DFT results

| Compound | Space group | System | experiment | Functional | Result |
|---|---|---|---|---|---|
| Au2AgZn | P4/mmm | at 3 GPa | - | DFT-HSE06 | density of states within about 0.2 eV of the Fermi energy 0.240 states/eV per atom; mean magnitude of the group velocity on the Fermi surface 12.12 10⁵ m/s |
| Sb4GaNAs4 | I-4 | - | - | DFT-HSE06 | density of states within about 0.2 eV of the Fermi energy 0.047 states/eV per atom |
| TiSnTe4 | P3m1 | -0.75% biaxial strain in the (0001) plane | - | r²SCAN+SOC | density of states within about 0.2 eV of the Fermi energy 0.431 states/eV per atom |
| In2Al2PSb3 | R3m | - | - | optB86b-vdW | density of states within about 0.2 eV of the Fermi energy 0.049 states/eV per atom |
| Fe3Si | Fm-3m | -0.8% uniaxial strain along [001] | unstrained Fe3Si (DO3 ordered, Fm-3m): ordered moment 1.35 μB (for Fe, polarized neutron diffraction) | DFT-r2SCAN | density of states within about 0.2 eV of the Fermi energy 0.721 states/eV per atom; mean magnitude of the group velocity on the Fermi surface 4.058 10⁵ m/s; spin polarization P close to the Fermi level -43.16 %; highest spin moment of any atom 2.659 μ_B; strain energy per atom 0.041 meV atom⁻¹; stress along the uniaxial loading direction (positive for tension) -0.240 GPa |
| Zr2GeC | R3m | - | - | DFT-HSE06 | density of states within about 0.2 eV of the Fermi energy 0.353 states/eV per atom; mean magnitude of the group velocity on the Fermi surface 6.502 10⁵ m/s; G_VRH 97.44 GPa; Hill-averaged Young's modulus 240.1 GPa; elastic stiffness coefficient c11 278.7 GPa; elastic stiffness coefficient c12 77.45 GPa |
| intermetallic Ti4TaV3Mn2 | Amm2 | +3% [100] uniaxial strain, lateral dimensions fixed | - | DFT (LDA) | density of states within about 0.2 eV of the Fermi energy 1.447 states/eV per atom |
| gallium zinc germanide (GaZn2Ge) | R3m | - | - | DFT-HSE06 | density of states within about 0.2 eV of the Fermi energy 0.321 states/eV per atom; mean magnitude of the group velocity on the Fermi surface 12.48 10⁵ m/s |
| PbSn | P-6m2 | - | - | DFT-HSE06 | density of states within about 0.2 eV of the Fermi energy 0.084 states/eV per atom |
| intermetallic Y2Ir2Cu | Immm | -1.5% [010] uniaxial strain | - | r²SCAN+SOC | density of states within about 0.2 eV of the Fermi energy 0.624 states/eV per atom; strain energy per atom 1.744 meV atom⁻¹; stress along the uniaxial loading direction (positive for tension) -1.917 GPa |
| intermetallic Y2ScRh3 | P4/mmm | - | - | r²SCAN+SOC | density of states within about 0.2 eV of the Fermi energy 0.419 states/eV per atom |
| BaSi2 | P6/mmm | +0.5% uniaxial strain along [11-20] | - | DFT-HSE06 | density of states within about 0.2 eV of the Fermi energy 0.502 states/eV per atom; mean magnitude of the group velocity on the Fermi surface 6.844 10⁵ m/s; strain energy per atom -0.248 meV atom⁻¹; stress along the uniaxial loading direction (positive for tension) -0.268 GPa |